Volume: calculated and measured

Na2Sn(C2O4)2 (C2/c). Calculations give 12.55 Å³/atom with r2SCAN meta-GGA. Measurements give 12.73 Å³/atom (diffraction).

Ta5B6 (Cmmm). Calculations give 10.6 Å³/atom with the RPA on the volume (on r2SCAN's orbitals), 10.64 Å³/atom with r2SCAN meta-GGA, 10.76 Å³/atom with DFT (PBE), 10.63 Å³/atom with PET-MAD-S 1.6 (machine-learned potential), 10.52 Å³/atom with DFT (PBEsol), 10.81 Å³/atom with SevenNet-0 (machine-learned potential) and 10.58 Å³/atom with r2SCAN+rVV10. Experiment gives 10.61 Å³/atom (diffraction).

C18H10F4 (P-1). Calculations give 9.7 Å³/atom with r2SCAN+rVV10. Experiment gives 10.46 Å³/atom (296 K, diffraction).

V3Pt (Pm-3n). Calculations give 13.12 Å³/atom with DFT-LDA, 13.92 Å³/atom with DFT (PBE), 14.04 Å³/atom with LAK and 13.75 Å³/atom with PET-MAD-S 1.6 (machine-learned potential). In the lab it is 13.95 Å³/atom (diffraction) and 13.89 Å³/atom (diffraction).